{"formula": "UCu2P2", "sg": "P-3m1", "xc": "PBEsol+D3(BJ)-ATM", "DOS within ~0.2 eV of E_F [states/eV per atom]": 0.861, "spin polarisation in the vicinity of the Fermi level [%]": 99.05, "maximum local spin moment [Bohr magnetons]": 1.716, "measured": "ordered moment = 2 μB (for U)"}
{"formula": "NiCuAl3", "sg": "R3m", "xc": "r²SCAN+rVV10", "DOS within ~0.2 eV of E_F [states/eV per atom]": 0.366}
{"formula": "LaPt2Ge", "sg": "Pnma", "case": "(001) face, 8.8-Å-thick slab", "xc": "HSE", "DOS within ~0.2 eV of E_F [states/eV per atom]": 0.278}
{"formula": "MgMnSi", "sg": "P4/nmm", "case": "(100) face, 7.6-Å-thick slab", "xc": "GGA-PBEsol", "DOS within ~0.2 eV of E_F [states/eV per atom]": 0.650, "spin polarisation in the vicinity of the Fermi level [%]": -8.62, "maximum local spin moment [Bohr magnetons]": 2.595}
{"formula": "CaY2As2", "sg": "P4/mbm", "case": "(100) face, 11.6-Å-thick slab", "xc": "r²SCAN+D3(BJ)", "DOS within ~0.2 eV of E_F [states/eV per atom]": 0.336}
{"formula": "AuBi", "sg": "Fm-3m", "case": "(110) surface, 18.6 Å film", "xc": "v2-sregTM", "DOS within ~0.2 eV of E_F [states/eV per atom]": 0.496}
{"formula": "HfCo2P2", "sg": "P-3m1", "case": "(11-20) face, 12.7-Å-thick slab", "xc": "rMS-RPBEl", "DOS within ~0.2 eV of E_F [states/eV per atom]": 0.811}
{"formula": "Pd2AgZn6", "sg": "P-62m", "case": "(10-10) face, 19.2-Å-thick slab", "xc": "HSE", "DOS within ~0.2 eV of E_F [states/eV per atom]": 0.248}
{"formula": "LaZn2GaAl", "case": "(100) film, about 10 Å thick ({100} on the underlying tetragonal axes)", "xc": "BEEF-vdW", "DOS within ~0.2 eV of E_F [states/eV per atom]": 0.582}
{"formula": "Pd5AgZn4", "sg": "P4/mmm", "case": "(101) surface, 11.4 Å film", "xc": "r²SCAN", "DOS within ~0.2 eV of E_F [states/eV per atom]": 0.285}
{"formula": "TaPtSe3Te", "sg": "Cm", "case": "sheet, 4 layers", "xc": "MS0", "DOS within ~0.2 eV of E_F [states/eV per atom]": 0.525}
{"formula": "ZrSnSe4", "sg": "C2/m", "case": "nanosheet, layer count 1", "xc": "WC", "DOS within ~0.2 eV of E_F [states/eV per atom]": 0.213}